ordered In0.5Al0.5N (P3m1, no. 156), +1.5% strain applied along the [0001] axis
functional: PBEsol
remark: without LO-TO splitting
top zone-centre optical mode: 692 cm-1

wurtzite CdTe (P6_3mc, no. 186), +1% (0001) biaxial strain
functional: LDA
remark: without LO-TO splitting
top zone-centre optical mode: 150 cm-1
observed: unstrained CdTe (F-43m): highest zone-centre phonon = 141 cm⁻¹ (Raman scattering)

Sn (P6_3/mmc, no. 194)
functional: LDA
remark: without LO-TO splitting
top zone-centre optical mode: 198 cm-1
observed: Sn (β-Sn, I41/amd): highest zone-centre phonon = 132.5 cm⁻¹ (Γ5 mode, neutron scattering)

orthorhombic NiSi (Pnma, no. 62)
functional: PBEsol
remark: without LO-TO splitting
top zone-centre optical mode: 410 cm-1
observed: NiSi (Pnma): highest zone-centre phonon = 398 cm⁻¹ (film, Raman scattering at room temperature)

Cd2SeTe2Zn (P3m1, no. 156)
functional: Stillinger-Weber (force field)
remark: without LO-TO splitting
top zone-centre optical mode: 292 cm-1

AlAs5In4PSb (Cm, no. 8)
functional: PET-MAD-S 1.6 (machine-learned potential)
remark: without LO-TO splitting
top zone-centre optical mode: 433 cm-1

BeNi (Pm-3m)
functional: PBEsol
remark: without LO-TO splitting
top zone-centre optical mode: 501 cm-1

Co5Pd3 (P-6m2)
functional: MEAM (force field)
remark: without LO-TO splitting
top zone-centre optical mode: 295 cm-1

S2V, 2D slab, fixed WS2 cell
functional: PBEsol
remark: without LO-TO splitting
top zone-centre optical mode: 421 cm-1

Ge5Se7Sn2 (C2/m, no. 12)
functional: SevenNet-l3i5 (machine-learned potential)
remark: without LO-TO splitting
top zone-centre optical mode: 172 cm-1

zinc-blende BP, -1.5% [111] uniaxial strain, lateral dimensions fixed
functional: PBEsol
remark: without LO-TO splitting
top zone-centre optical mode: 834 cm-1
observed: unstrained BP (zinc blende, F-43m): highest zone-centre phonon = 794 cm⁻¹ (300 K, Raman scattering)

Cd4HfO8Sn (P2/m, no. 10)
functional: MACE-MPA-0 (machine-learned potential)
remark: without LO-TO splitting
top zone-centre optical mode: 618 cm-1

InNaSe2 (R-3m, no. 166), +2.4% [1-100] uniaxial strain, lateral dimensions fixed
functional: revPBE+D3(BJ)
remark: without LO-TO splitting
top zone-centre optical mode: 212 cm-1

wurtzite AsIn
functional: PET-OMAD-S (machine-learned potential)
remark: without LO-TO splitting
top zone-centre optical mode: 209 cm-1
observed: AsIn (P63mc): highest zone-centre phonon = 217.2 cm⁻¹ (nanostructure, 78 K, Raman scattering)

ordered CdSe0.5Te0.5 (R3m, no. 160), (0001)-plane biaxial strain: +2%, cell clamped out of plane
functional: Stillinger-Weber (force field)
remark: without LO-TO splitting
top zone-centre optical mode: 233 cm-1

CdSSnTe (P4/mmm, no. 123)
functional: PET-OMat-S (machine-learned potential)
remark: without LO-TO splitting
top zone-centre optical mode: 157 cm-1